Computed values

Formula  Symmetry  Case  Theory  Remark  Theoretical band gap [eV]  experiment
hexagonal Pd₂Ge  -  +1.8% shear strain between [0001] and [11-20]  DFT-HSE06  -  0.00  -
cubic Ba₃PCl₃  Pm3̄m  on the lattice of Sr3PCl3  DFT-HSE06  -  0.89  -
cubic TlPN₂  Fd3̄m  on the lattice of CsPN2  DFT-HSE06  -  2.00  -
Zr6Cr3Ir2Pt  Cmmm  -  DFT-PBEsol  doubtful: it relaxed to a cell whose proportions differ from the given one's by over 8%  0.00  -
orthorhombic ZrSi₂C₃  Imm2  -  DFT-HSE06  -  1.11  -
monoclinic Mg₃ZnCd₂Cl₆  C2/m  -  rVV10  -  0.42  -
orthorhombic CaO₂  Cmcm  -  DFT-HSE06  -  4.47  -
trigonal HfSnSSe₃  P3m1  at 4 GPa  HSE06+D3  -  0.79  -
orthorhombic HfTi₃Zr₄N₂  Fmmm  -  DFT-r2SCAN  -  0.00  -
rhombohedral Bi₄S₃  R3̄m  on the lattice of Bi4Se3  DFT-r2SCAN  -  0.00  -
YP5  P21/m  -0.8% uniaxial strain along [010]  DFT-r2SCAN  -  0.33  -
orthorhombic Na₂ScF₅  Immm  at 6 GPa  RS-DDH+SOC  -  11.60  -
rhombohedral SnSiSe₃  R3̄  -  DFT-PBEsol  -  0.19  -
cubic TiMn₂Ga  Fm3̄m  on the lattice of WMn2Ga  WC  doubtful  0.00  -
HfO2  Pca21  -  r2SCAN0  -  7.18  HfO2 (phase not stated): band gap 5.8 eV (approximate)
Ni4Ga3Ge  P4/mmm  -  DFT-HSE06  -  0.00  -
monoclinic Ag₂SnPbBr₆  Cm  -  B1WC  -  3.50  -
ZrS3  P21/m  +2.25% uniaxial strain along [100]  HSE06+D3(BJ)  -  1.92  unstrained ZrS3 (P21/m): band gap 2.0 eV (roughly, at an unstated temperature)
rhombohedral GaTlF₆  R3̄  -  TPSSh  -  4.15  -
monoclinic Pd₂Se₂IBr₃  Pm  on the lattice of Pd2Te2IBr3  DFT-HSE06  -  0.57  -
BaSrNiGa  R3m  at 2 GPa  DFT-r2SCAN  -  0.00  -
tetragonal InGa₃P₂Sb₂  P4̄m2  on the lattice of InGa3P2As2  DFT-HSE06  -  0.65  -
monoclinic Y₂HfZrN₂O₄  C2  -  DD-RSH-CAM+SOC  -  4.27  -
rhombohedral In₂SeS  R3m  on the lattice of Y2SeS  DFT-HSE06  -  0.00  -